{"formula": "sodium copper niobium sulfide (NaCu2NbS4)", "sg": "P-42m, No. 111", "xc": "r2SCAN+rVV10", "cell volume per atom [Å^3/atom]": 24, "experimental value": "NaCu2NbS4 (Ama2): volume 23.40 Å³/atom (150 K, diffraction)"}
{"formula": "Y3Sc6Tl2PbC3", "sg": "C2/m", "xc": "r2SCAN", "calculated band gap Eg [eV]": 0.0}
{"formula": "Ba2Na2TeF4", "sg": "Cmmm, No. 65", "xc": "r2SCAN+rVV10", "crystal density [g cm⁻³]": 4.74, "cohesive energy [eV per atom]": 4.58}
{"formula": "GeCl2", "sg": "R-3, No. 148", "xc": "r2SCAN+rVV10", "ΔEf [eV per atom]": -0.9}
{"formula": "β-TiCl3", "sg": "P63/mcm", "xc": "r2SCAN", "width of the transparency window above the lowest plasmon [eV]": 1.80, "photon-energy span of the hyperbolic band [eV]": 1.43, "chroma in the L*a*b* color space": 6, "perceptual lightness L*": 38, "redness (a*)": 0.00, "b* value": -6}
{"formula": "calcium scandium tantalum oxide (Ca2ScTaO6)", "sg": "R3, No. 146", "case": "temperature: 300, grain: 20", "xc": "r2SCAN", "κL along the highest-κ direction at 300 K (r2SCAN, BTE) [W/(m·K)]": 5.73, "Tr(κL)/3 of the isotopically pure material at 300 K (BTE, r2SCAN functional) [W/(m·K)]": 5.50, "τ_4ph⁻¹/τ_tot⁻¹ for heat-carrying modes (r2SCAN-BTE, T = 300 K) [%]": 5, "thermal-conductivity-weighted median phonon mean free path at 300 K from r2SCAN BTE calculations [nm]": 47.0}
{"formula": "Li6ZnO4", "sg": "P42/nmc", "xc": "r2SCAN, of the electrons alone, at long wavelengths", "optical birefringence": 0.038, "optical index n": 1.725}
{"formula": "cubic SrF2", "sg": "Fm-3m, No. 225", "xc": "r2SCAN", "ΔEf [eV per atom]": -4.2, "experimental value": "formation enthalpy -1214 kJ/mol, or -4.194 eV/atom (298 K)"}